## (110) ZnRu2W surface (space group P4/mmm), 8.6 Å film
hybrid DFT (HSE06) results
computed band gap: 0.00 eV

## AlMoTi2, (110) film, about 14 Å thick, with Ta for the outermost Ti
HSEsol results
computed band gap: 0.00 eV

## (100) GaRh2BaAs surface (space group I4mm), 8.4 Å film
hybrid DFT (HSE06) results
computed band gap: 0.00 eV

## CuAsSe2 (space group Pna21)
HISS results
computed band gap: 0.78 eV

## YAsO4 (space group P6222)
DFT (r2SCAN) results
computed band gap: 4.89 eV

## Co2PtPd (space group P4/mmm), (110) surface, 9.3 Å film
DFT (PBEsol) results
computed band gap: 0.00 eV

## GaNa3I4 (space group I4/mmm)
HSE12 results
computed band gap: 2.96 eV

## MoHf4Ge3 (space group I4/mcm)
OFR2 results
computed band gap: 0.00 eV

## MgCa5 (space group P-6m2)
DFT (PBEsol) results
computed band gap: 0.00 eV

## (10-10) RhKSe2 surface (space group P-3m1), 9.9 Å film
LAK results
computed band gap: 0.65 eV

## Sb2SSeTe (space group Cm), sheet, 2 layers
rVV10 results
computed band gap: 0.26 eV

## (110) Ni3PtCo surface (space group I4mm), 7.3 Å film
hybrid DFT (HSE06) results
computed band gap: 0.00 eV

## TiSn2S4Se2 (space group C2/m)
vdW-DF-C09 results
computed band gap: 0.00 eV

## (001) CuPt2Hf surface (space group Pmmn), 9.6 Å film
DFT (PBEsol) results
computed band gap: 0.00 eV

## (110) Zn4PtLa5 surface (space group P4/mmm), 5.2 Å film
DFT (PBEsol) results
computed band gap: 0.00 eV

## GeSb2Te4 (space group Pbam)
hybrid DFT (HSE06) results
computed band gap: 0.34 eV

## (100) Hg2MgSe3 surface (space group Imm2), 10.8 Å film
DFT (r2SCAN) results
computed band gap: 1.30 eV

## YRe4Si2 (space group P42/mnm)
SG4 results
computed band gap: 0.00 eV

## MgHgSe2 (space group Cm)
DFT (PBEsol) results
computed band gap: 0.63 eV

## (010) Cu3Ni2Pt surface (space group Cm), 7.8 Å film
hybrid DFT (HSE06) results
computed band gap: 0.00 eV

## (001) CoCaF4 surface (space group I41/a), 8.2 Å film
HSEsol results
computed band gap: 5.07 eV

## TiSe2 (space group R-3m), sheet, 1 layer
PBEsol+DMFT results
computed band gap: 0.00 eV
expt.: TiSe2 (normal phase, 3 trilayers, P-3m1): band gap 0.04 eV (few layers, film, 3 layers, 300 K, ARPES lineshape fitting)

## Ag4SiO4 (space group P42/n), (001) surface, 4.6 Å film
hybrid DFT (HSE06) results
computed band gap: 1.67 eV

## CuAsO2 (space group P-1), sheet, 1 layer
sX-LDA results
computed band gap: 3.18 eV

## Pd5Fe, (010) film, about 11 Å thick, with Cu for the outermost Pd
HSE03 results
computed band gap: 0.00 eV

## WMoGe2, (11-20) film, about 10 Å thick
hybrid DFT (HSE06) results
computed band gap: 0.00 eV

## (100) AlAg2BSe4 surface (space group I-4), 11.5 Å film
HSE03 results
computed band gap: 1.28 eV

## MgSc4PtCu2 (space group R-3m), (10-10) surface, 6.7 Å film
HISS results
computed band gap: 0.00 eV

## ordered Cd0.5Hg0.5Se (space group Cm)
hybrid DFT (HSE06) results
computed band gap: 0.63 eV

## YCa8 (space group I4/mmm)
hybrid DFT (HSE06) results
computed band gap: 0.00 eV

## Eu2O2S (space group P-3m1)
hybrid DFT (HSE06) results
remark: doubtful
computed band gap: 1.86 eV

## Pt4Ti3Si4 (space group Immm)
hybrid DFT (HSE06) results
computed band gap: 0.00 eV